| Crystal | Symmetry | Case | Method | Remark | Result | experiment |
|---|---|---|---|---|---|---|
| TaCu3Po2Te2 | #35 | - | r2SCAN+D4 | - | total magnetic moment per atom 0.0 μB per atom | - |
| Y3PdAg2In3 (11-21) surface | #174 | - | RPBE | on the YPdAg side of (11−21), nearest to Y | DFT-RPBE N2 dissociation barrier relative to the adsorbed molecule 1.07 eV; activation barrier Ea for dissociating gaseous N2 on the surface, calculated with the RPBE functional 0.83 eV; RPBE dissociative adsorption energy of N2 (adjacent fragments) -0.65 eV; RPBE transition-state energy for N2 dissociation 0.83 eV | - |
| CsKS2 | #194 | - | r2SCAN+rVV10 | - | volume per atom 35 Å^3/atom | - |
| Zr2N2Se | P63/mmc | (10-10) surface, another cut | r2SCAN+rVV10 | may be polar | γ_surf 2.2 J m-2 | - |
| SbO(PO4) | C2/c | (110) surface, against: SiC | r2SCAN+rVV10 | - | semilocal IP 11.20 eV; electron affinity (semilocal DFT) 7.43 eV | - |
| ThPSe | #129 | - | r2SCAN+rVV10 | - | volume per atom 23 Å^3/atom | - |
| NbIO6 (11-20) surface | #148 | - | band alignment in G0W0 (on r2SCAN's bands) | - | IP (G0W0) 9.35 eV; depth of the G0W0 quasiparticle conduction band edge below the vacuum level 6.01 eV | - |
| 4H-SiC, doped with 10^18.65 cm⁻³ Al, grown at 1600 °C with anion share 0.7 | - | - | VASP (PBEsol) | in holes, at the solubility limit | base-10 logarithm of the doping limit per cm³ 19.55 | - |
| ScThN2 | #166 | - | r2SCAN meta-GGA | - | total magnetic moment per atom 0.0 μB per atom | - |
| Sr3Be4N4Te | #140 | - | DD-r2SCANH with spin-orbit coupling | - | offset of the lowest direct gap above the band gap computed with DD-r²SCANH 0.07 eV | - |
| lanthanum oxyiodide (LaOI) | #129 | - | DD-r2SCANH with spin-orbit coupling | - | offset of the lowest direct gap above the band gap computed with DD-r²SCANH 0.00 eV | - |
| anti-litharge copper(I) iodide | - | - | DD-r2SCANH with spin-orbit coupling | - | offset of the lowest direct gap above the band gap computed with DD-r²SCANH 0.00 eV | - |
| damiaoite (PtIn2) | - | (331) surface | r2SCAN+rVV10 | - | work function Φ 4.4 eV | - |
| MgMo4B4 | P-4m2 | - | r2SCAN+rVV10 | - | total magnetic moment per atom 0.0 μB per atom | - |
| HoOCl | P4/nmm | - | r2SCAN meta-GGA | - | calculated density 7.22 g/cm^3; formation energy ΔEcp relative to the most competing phases 24 meV/atom | - |
| Cs4PbCl6 | #167 | - | r2SCAN+rVV10 | - | ΔHf -2.1 eV per atom | - |
| SiGeO4 with the STF topology at 320 K and 4 bar | - | 5% Cl2 in N2 | VASP (rev-vdW-DF2) | - | gas selectivity 118 | - |
| B3 beryllium selenide | - | - | HSE06 hybrid DFT | - | calculated minimum direct energy gap 5.43 eV; calculated density 4.27 g/cm^3; formation energy ΔEcp relative to the most competing phases -939 meV/atom | smallest direct gap = 5.5 eV (zincblende, direct gap at zone centre), density = 4.315 g/cm³ (sphalerite) |
| ZrSeS | C2/m | - | r2SCAN+rVV10 | - | formation energy ΔEcp relative to the most competing phases 68 meV/atom | - |
| ZnSbO2Cl (010) surface | #63 | - | band alignment in G0W0 (on r2SCAN's bands) | - | IP (G0W0) 9.30 eV; depth of the G0W0 quasiparticle conduction band edge below the vacuum level 4.76 eV | - |
| high-temperature clinopyroxene LiCrSi2O6 | - | - | r2SCAN+U | the magnetic order is undecided | largest local moment 2.40 μ_B; magnetisation μ0M 0.00 T; lowest energy among non-FM spin configurations, referenced to FM 0.0 meV per magnetic atom | LiCrSi2O6 (P21/c): ordered moment = 2.06 μB (for Cr, by neutron diffraction) |
| Bf-titanium monoboride | - | no spin | r2SCAN+rVV10 | - | volume per atom 11 Å^3/atom | TiB (Pnma): volume = 10.67 Å³/atom (diffraction) |
| Si: the Si(001) surface with 1 B, 1 Cl and 2 Si added, structure 00817b | - | - | Our DFT code (PBEsol) | - | energy relative to the starting structure 0.29 eV | - |
| rock-salt zirconium monosulfide | #225 | - | DFT (PBE) | - | calculated density 5.73 g/cm^3; formation energy ΔEcp relative to the most competing phases 270 meV/atom; cohesive energy 6.02 eV per atom; DOS(EF) 0.69 per eV per atom | - |
| gallium ejected from its lattice site in GaP under an applied strain of −1% | - | - | DFT (PBEsol) | - | pair relaxation volume ΔV_rel -3.64 Å3 | - |
| MoNiP (11-21) surface | #189 | - | PET-MAD | - | MLIP transition-state energy for CO dissociation on MLIP-relaxed structures -0.35 eV; MLIP molecular adsorption energy of CO (MLIP-relaxed structures) -2.31 eV; dissociative adsorption energy of CO with fragments on neighboring sites, relaxed and evaluated with a machine-learned potential -1.61 eV | - |
| LaMgSi | #139 | - | r2SCAN meta-GGA | - | volume per atom 25 Å^3/atom | - |
| CrB-type nickel monoboride (130) surface | - | no spin | DFT (PBE) | - | work function Φ 5.3 eV | - |
| CoNiSb | Cmcm | - | r2SCAN meta-GGA | - | calculated density 9.39 g/cm^3; formation energy ΔEcp relative to the most competing phases 276 meV/atom; cohesive energy 3.87 eV per atom; DOS(EF) 0.35 per eV per atom | - |
| RbNa2BO3 | Pmmn | - | r2SCAN meta-GGA | - | volume per atom 14 Å^3/atom | volume = 13.81 Å³/atom (diffraction) |
| LiTiON | #164 | - | HSE06 hybrid DFT | - | calculated E_gap 3.0 eV | - |
| Pa3PbB | #221 | - | r2SCAN+rVV10 | - | ΔHf -0.1 eV per atom | - |